{"formula": "Mo2BC", "sg": "Cmcm", "xc": "revTPSS", "volume [Å³ per atom]": 10.2}
{"formula": "monoclinic NaSb", "sg": "No. 14", "xc": "r2SCAN0", "volume [Å³ per atom]": 29.5, "lab value": "volume 29.80 Å³/atom (diffraction)"}
{"formula": "monoclinic boron carbide", "sg": "No. 8", "xc": "PBE0", "volume [Å³ per atom]": 7.2}
{"formula": "hexagonal palladium silicide", "sg": "No. 189", "xc": "HSEsol", "volume [Å³ per atom]": 13.7, "lab value": "volume 13.94 Å³/atom (diffraction)"}
{"formula": "orthorhombic Ruddlesden–Popper La4310", "sg": "No. 64", "xc": "r2SCAN0", "volume [Å³ per atom]": 12.1, "lab value": "volume 12.16 Å³/atom (diffraction)"}
{"formula": "delafossite CoPdO2", "sg": "R-3m", "xc": "revPBE+D3", "volume [Å³ per atom]": 10.3}
{"formula": "NbI5", "sg": "P-1", "xc": "DFT-PBE", "volume [Å³ per atom]": 46.5, "lab value": "volume 37.95 Å³/atom (diffraction)"}
{"formula": "delta-aluminum oxyhydroxide", "sg": "No. 31", "xc": "rev-vdW-DF2", "volume [Å³ per atom]": 7.2, "lab value": "volume 7.05 Å³/atom (diffraction)"}
{"formula": "Ni2SiO4", "sg": "Fd-3m", "xc": "r2SCAN+D4", "volume [Å³ per atom]": 9.2, "lab value": "volume 9.30 Å³/atom (296 K, diffraction)"}
{"formula": "hexagonal YbAgGe", "sg": "No. 189", "xc": "r2SCAN0", "volume [Å³ per atom]": 19.8, "lab value": "volume 19.81 Å³/atom (diffraction)"}
{"formula": "Hg2SO4", "sg": "P2/c", "xc": "r2SCANh", "volume [Å³ per atom]": 16.8, "lab value": "volume 16.59 Å³/atom (295 K, diffraction)"}
{"formula": "calcite calcium carbonate", "xc": "SCAN", "volume [Å³ per atom]": 12.1, "lab value": "volume 12.27 Å³/atom (diffraction)"}
{"formula": "orthorhombic cesium lead bromide", "xc": "vdW-DF3-opt2", "remark": "it relaxed far from the starting structure", "volume [Å³ per atom]": 39.0, "lab value": "volume 39.66 Å³/atom (293 K, diffraction)"}
{"formula": "wurtzite-stannite Cu2CdGeS4", "sg": "Pmn21", "xc": "DFT-PBE", "volume [Å³ per atom]": 20.4, "lab value": "volume 19.85 Å³/atom (diffraction)"}
{"formula": "tetragonal InPS4", "sg": "No. 82", "xc": "BEEF-vdW", "volume [Å³ per atom]": 26.4, "lab value": "volume 23.87 Å³/atom (diffraction)"}
{"formula": "monoclinic SrHI3O9", "sg": "No. 14", "xc": "AM05", "volume [Å³ per atom]": 15.2}
{"formula": "RTA (rubidium titanyl arsenate)", "xc": "DFT (r2SCAN)", "volume [Å³ per atom]": 14.9, "lab value": "volume 14.89 Å³/atom (295 K, diffraction)"}
{"formula": "KInSe2", "sg": "C2/c", "xc": "vdW-DF3-opt2", "remark": "it relaxed far from the starting structure", "volume [Å³ per atom]": 31.5, "lab value": "volume 31.17 Å³/atom (diffraction)"}
{"formula": "α-vanadium pentoxide", "sg": "No. 59", "xc": "optB86b-vdW", "volume [Å³ per atom]": 12.7, "lab value": "volume 12.91 Å³/atom (diffraction)"}
{"formula": "orthorhombic CsCu2I3", "sg": "No. 63", "xc": "HSE06+D3", "volume [Å³ per atom]": 32.7, "lab value": "volume 35.30 Å³/atom (diffraction)"}
{"formula": "pyrite-type cobalt diselenide", "xc": "DFT (LDA)", "volume [Å³ per atom]": 15.3, "lab value": "volume 16.76 Å³/atom (diffraction)"}
{"formula": "K3GdF6", "sg": "P21/c", "xc": "revPBE+D3", "volume [Å³ per atom]": 19.9}
{"formula": "orthorhombic nickel orthoborate", "sg": "No. 58", "xc": "PBE0", "volume [Å³ per atom]": 9.1, "lab value": "volume 9.07 Å³/atom (diffraction)"}
{"formula": "orthorhombic SmBiW2O9", "sg": "No. 62", "xc": "rVV10", "volume [Å³ per atom]": 14.6, "lab value": "volume 14.09 Å³/atom (293 K, diffraction)"}
{"formula": "ErSi", "sg": "Cmcm", "xc": "PBE0", "volume [Å³ per atom]": 20.7, "lab value": "volume 20.49 Å³/atom (diffraction)"}
{"formula": "cubic perovskite potassium tantalate", "xc": "RPBE", "volume [Å³ per atom]": 13.3, "lab value": "volume 12.69 Å³/atom (298 K, diffraction)"}
{"formula": "C15 ScAl2", "xc": "revPBE+D3", "volume [Å³ per atom]": 17.2}
{"formula": "magnesiochromite (magnesium chromite)", "xc": "r2SCAN0", "volume [Å³ per atom]": 10.2, "lab value": "volume 10.33 Å³/atom (diffraction)"}
{"formula": "ThCr2Si2-type BaPd2As2", "xc": "revPBE", "volume [Å³ per atom]": 22.2}
{"formula": "triclinic AgBiP2S6", "sg": "No. 2", "xc": "vdW-DF-cx", "volume [Å³ per atom]": 21.4, "lab value": "volume 21.67 Å³/atom (293 K, diffraction)"}
{"formula": "Heusler Rh2MnGe", "sg": "Fm-3m", "xc": "AM05", "volume [Å³ per atom]": 13.3}
{"formula": "hexagonal PbTaSe2", "sg": "No. 187", "xc": "revTPSS", "volume [Å³ per atom]": 24.0, "lab value": "volume 23.96 Å³/atom (diffraction)"}